Calculated properties

## KLaNbMoO6 (space group C2/m)
HSE results
formation enthalpy: -2.66 eV/atom

## Cs2KCrF6 (space group Fm-3m)
r2SCAN+U+rVV10 results
formation enthalpy: -3.18 eV/atom

## YBiTe3 (space group R-3m)
r2SCAN+rVV10 results
formation enthalpy: -0.94 eV/atom

## Pb2MnWO6 (space group R-3)
r2SCAN+U results
formation enthalpy: -1.87 eV/atom

## AlU3O6(OH)6 (space group R-3)
r²SCAN results
formation enthalpy: -2.46 eV/atom

## ordered Zr2.5Ti0.5O (space group Pmmm)
r²SCAN results
formation enthalpy: -1.50 eV/atom

## CsCuF6 (space group R-3)
r²SCAN results
formation enthalpy: -1.65 eV/atom

## MnSiN2 (space group I-42d)
r²SCAN results
formation enthalpy: -0.90 eV/atom

## CsLi2Sb (space group Fm-3m)
r²SCAN results
formation enthalpy: -0.44 eV/atom

## CaSc5O3 (space group P-3m1)
r²SCAN results
formation enthalpy: -2.00 eV/atom

## CsB2F7 (space group Fdd2)
GGA-PBE results
formation enthalpy: -2.93 eV/atom

## Ba8Co8O23 (space group P1)
r2SCAN+U results
formation enthalpy: -1.95 eV/atom

## Li5Fe2Si2O9 (space group P-1)
r2SCAN+U results
formation enthalpy: -2.37 eV/atom

## CsCr3S3 (space group P6_3/m)
r²SCAN results
formation enthalpy: -1.01 eV/atom

## KTlTe2 (space group I-4)
r2SCAN+rVV10 results
formation enthalpy: -0.64 eV/atom

## Sr2V2O5 (space group P4/mmm)
r²SCAN results
formation enthalpy: -2.83 eV/atom

## KTiTe2 (space group R3m)
r2SCAN+rVV10 results
formation enthalpy: -0.98 eV/atom

## K2LiAlP2 (space group Ibam)
HSEsol results
formation enthalpy: -0.73 eV/atom

## TlCuZnS2 (space group I-4m2)
r²SCAN results
formation enthalpy: -0.54 eV/atom

## Ga2ZrBr6 (space group P-3)
r2SCAN+rVV10 results
formation enthalpy: -1.12 eV/atom

## IrSeI (space group P21/c), no spin
optB86b-vdW results
formation enthalpy: 0.03 eV/atom

## RbTiCl4 (space group Cmc2_1)
r2SCAN+U+rVV10 results
formation enthalpy: -2.01 eV/atom

## Cs2TeBr2F4 (space group I4/mmm)
r²SCAN results
formation enthalpy: -2.15 eV/atom

## FeCl2F (space group Immm)
r2SCAN+rVV10 results
formation enthalpy: -1.64 eV/atom

## NaYPb (space group F-43m)
r²SCAN results
formation enthalpy: -0.39 eV/atom

## D03 Fe3Ni
r²SCAN results
formation enthalpy: -0.04 eV/atom

## FeO(OH) (space group Pm)
r2SCAN+U results
formation enthalpy: -1.39 eV/atom
lab value: FeO(OH) (goethite (α), Pnma): formation enthalpy = -559.3 kJ/mol, or -1.449 eV/atom (298 K)

## Rb2MoF6 (space group I4/m)
r2SCAN+U results
formation enthalpy: -2.97 eV/atom

## YFeC (space group P4/nmm)
GGA-PBE results
formation enthalpy: -0.24 eV/atom

## ordered Cs0.5Na0.5Mn2P2 (space group P-3m1)
r²SCAN results
formation enthalpy: -0.59 eV/atom

## PbBi2HgTe5 (space group R3m)
r2SCAN+rVV10 results
formation enthalpy: -0.26 eV/atom

## C15 ThRu2
DFT-LDA results
formation enthalpy: -0.27 eV/atom
lab value: formation enthalpy = -86.5 kJ/mol, or -0.299 eV per atom (give or take 0.017, by direct synthesis calorimetry)